According to HSEsol+SOC, a (11-20)-oriented InAlPSb surface [R3m] (4.2 Å thin film) has an ionization potential of 5.72 eV.
At the HISS level, a (001)-oriented Ca2CdO3 surface [Immm] (20.0 Å thin film) shows an ionization potential of 4.50 eV.
At the hybrid DFT (HSE06) level, a (100)-oriented BeAg2SnS4 surface [I-42m] (10.5 Å thin film) shows an ionization potential of 5.90 eV.
According to DFT (r2SCAN), a (11-20)-oriented NaCuBrI surface [P3m1] (8.7 Å thin film) has an ionization potential of 4.68 eV.
At the DFT (PBEsol) level, a (11-20)-oriented CsRbLa2O4 surface [P-6m2] (9.3 Å thin film) shows an ionization potential of 2.59 eV.
According to hybrid DFT (HSE06), the (11-20) surface of KHS [R3m] (4.9 Å film) has an ionization potential of 5.70 eV.
According to DFT (PBEsol), the (001) surface of Zn2SiF8 [C2/m] (8.5 Å film) has an ionization potential of 8.54 eV.
In the lab, SrSnO3 (Pnma) shows an ionisation energy of 7.923 eV (film, 11 nm, in situ UPS). According to DFT (PBEsol), a (001)-oriented orthorhombic perovskite SrSnO3 surface [Pnma] (5.7 Å thin film) has an ionization potential of 5.07 eV.
According to PBE0@PBE, a (11-20)-oriented Cd2HgS3 surface [P3m1] (6.2 Å thin film) has an ionization potential of 6.77 eV.
At the rVV10 level, a two-dimensional (2D) nanosheet of C2N2H5Cl [Cmc2_1] (N = 3 layers) (remark: doubtful) shows an ionization potential of 7.36 eV.
In experiments on Sb2Se3 (orthorhombic, Pbnm setting, Pnma), the ionisation energy is 5.13 eV ((100) face, XPS valence band edge and secondary electron cut-off). According to hybrid DFT (HSE06), the (010) surface of Sb2Se3 [P21/m] (6.0 Å film) has an ionization potential of 6.17 eV.
At the MGGAC level, a (110)-oriented InGaP2 surface [Pmc2_1] (10.3 Å thin film) shows an ionization potential of 5.76 eV.
Experimentally, CdTe (F-43m) has an ionisation energy of 5.78 eV ((110) face). At the DFT (LDA) level, a (110)-oriented CdTe surface [Pbca] (9.0 Å thin film) shows an ionization potential of 5.72 eV.
According to HISS, the (001) surface of LaVO4 [I41/a] (11.9 Å film) has an ionization potential of 8.48 eV.
According to r²SCAN+rVV10, a two-dimensional (2D) nanosheet of Ge4SSe2Te [Pm] (N = 3 layers) (remark: doubtful) has an ionization potential of 4.65 eV.
At the mTASK level, a (10-11) surface slab of Rb2HfCl6 (around 12 Å thick, {111} surface in the parent cubic setting) shows an ionization potential of 7.46 eV.